Simulation summary

TiZrCN (P4/mmm), Pb dopant on a Ti site, 1/8 substitution; r²SCAN; lattice parameter a: 3.245 Å; cell length c: 4.491 Å; ⟨d⟩ from the doped site to its 6 NNs: 2.496 Å; relative change in mean atomic volume: 3.776 %
2H-SiC (P63mc), Al substituting for Si, under -0.5% of biaxial strain in the (0001) plane, 25% Al; PBEsol; lattice parameter a: 3.062 Å; cell length c: 5.234 Å; ⟨d⟩ from the doped site to its 4 NNs: 1.990 Å; relative change in mean atomic volume: 3.522 %
TiSnSSe3 (Cm); PBE+D3(BJ); lattice parameter a: 13.38 Å; b: 3.577 Å; cell length c: 6.538 Å; ρ: 5.274 g/cm³; average nearest-neighbor distance: 2.547 Å; cell angle beta (conventional cell): 118.8 °
Si2CGe (P3m1); r²SCAN; lattice parameter a: 3.450 Å; cell length c: 5.899 Å
CoPtSi2 (Pmc21); r²SCAN; lattice parameter a: 3.381 Å; b: 5.913 Å; cell length c: 5.275 Å; ρ: 9.769 g/cm³; average nearest-neighbor distance: 2.286 Å; shortest interatomic distance: 2.253 Å
ZnGeO3 (C2/m); PBEsol (remark: doubtful); lattice parameter a: 12.90 Å
beta-Ge3N4 (P63/m); PBEsol; lattice parameter a: 8.057 Å; cell length c: 3.084 Å; vs measured: a = 8.032 Å (powder diffraction)
ordered Ga0.875Al0.125P0.375As0.625 (Pm), Si dopant on a Ga site (site 4 of 7), dopant: Si, 14.3%; PBEsol; lattice parameter a: 6.799 Å; b: 3.976 Å; cell length c: 13.01 Å; ⟨d⟩ from the doped site to its 4 NNs: 2.398 Å; relative change in mean atomic volume: -0.191 %
beta-HgS (F-43m), Se dopant on a S site, 1/16 substitution; PBEsol; lattice parameter a: 5.904 Å; ⟨d⟩ from the doped site to its 4 NNs: 2.644 Å; relative change in mean atomic volume: 0.789 %
cubic SrTiO3; r²SCAN; lattice parameter a: 3.907 Å; ρ: 5.109 g/cm³; average nearest-neighbor distance: 2.115 Å; mean separation ⟨d⟩ between strontium and its 12 closest neighbors: 2.763 Å; vs measured: a = 3.905 Å (cubic perovskite, single crystal, XRD), density 5.13 g/cm³ (specific gravity)
ordered Mg0.25Cd0.5Zn0.25Se (R3m), As dopant on a Se site (next to 3 Cd and 1 Mg), dopant: As, 25%; PBEsol; lattice parameter a: 4.111 Å; cell length c: 42.66 Å; ⟨d⟩ from the doped site to its 4 NNs: 2.652 Å; relative change in mean atomic volume: -0.663 %
PbC2O4 (P-1), N dopant on a C site (site 1 of 2), 1/8 substitution; rev-vdW-DF2; lattice parameter a: 5.553 Å; b: 5.683 Å; cell length c: 6.840 Å; ⟨d⟩ from the doped site to its 2 NNs: 1.308 Å; relative change in mean atomic volume: -0.037 %
Ru, film, in (10-10) orientation,, ≈7-Å-thick layer; PBE; lattice parameter a: 2.722 Å; b: 4.289 Å; average nearest-neighbor distance: 2.620 Å; thickness d from the bottommost to the topmost atom: 5.223 Å
Pt3SSe5 (P3m1); PBE+D3(BJ); lattice parameter a: 3.740 Å; cell length c: 14.35 Å
ScSbSe2Te, 2D sheet; PBEsol; lattice parameter a: 3.984 Å; average nearest-neighbor distance: 2.790 Å; thickness d from the bottommost to the topmost atom: 6.708 Å; mean separation ⟨d⟩ between tellurium and its 3 closest neighbors: 2.805 Å
Cr2SiO4 (Fdd2), Ge substituting for Si, 1 in 4; PBE; lattice parameter a: 5.798 Å; b: 11.07 Å; cell length c: 10.04 Å; ⟨d⟩ from the doped site to its 4 NNs: 1.773 Å; relative change in mean atomic volume: 1.911 %
WMoO6 (P4mm), N substituting for O (next to 1 W), 4.17% N; PBEsol; lattice parameter a: 5.314 Å; cell length c: 3.963 Å; mean shortest interatomic distance from the doping site: 1.803 Å; relative change in mean atomic volume: 0.366 %
ZnS (I-4m2), P dopant on a S site, -1% equibiaxial strain parallel to (001), P doping level 25%; PBEsol; lattice parameter a: 3.751 Å; cell length c: 5.469 Å; ⟨d⟩ from the doped site to its 4 NNs: 2.299 Å; relative change in mean atomic volume: 0.849 %
Al4NAs2Sb (Pmm2); r²SCAN; lattice parameter a: 3.871 Å; b: 3.895 Å; cell length c: 10.70 Å; ρ: 4.050 g/cm³; average nearest-neighbor distance: 2.310 Å; mean separation ⟨d⟩ between antimony and its 4 closest neighbors: 2.583 Å
Li3AsO4 (Pmn21); r²SCAN; lattice parameter a: 6.251 Å; b: 5.367 Å; cell length c: 4.944 Å; vs measured: a = 6.276 Å (powder X-ray diffraction, on the paper's own axes)
ordered Al0.25Ga0.75N (P3m1); r²SCAN; lattice parameter a: 3.163 Å; cell length c: 10.28 Å
ordered InSe0.5S0.5 (R3m), Br dopant on a S site (site 2 of 2), 1/8 substitution; PBE+D3(BJ); lattice parameter a: 3.988 Å; cell length c: 49.14 Å; ⟨d⟩ from the doped site to its 3 NNs: 2.875 Å; relative change in mean atomic volume: 1.713 %
Ta3CN2 (P-6m2), Nb dopant on a Ta site (next to 6 N), 1/12 substitution; PBE; lattice parameter a: 2.987 Å; cell length c: 8.654 Å; ⟨d⟩ from the doped site to its 6 NNs: 2.240 Å; relative change in mean atomic volume: -0.011 %
SnZnSeTe (P3m1); rev-vdW-DF2; lattice parameter a: 4.153 Å; cell length c: 16.23 Å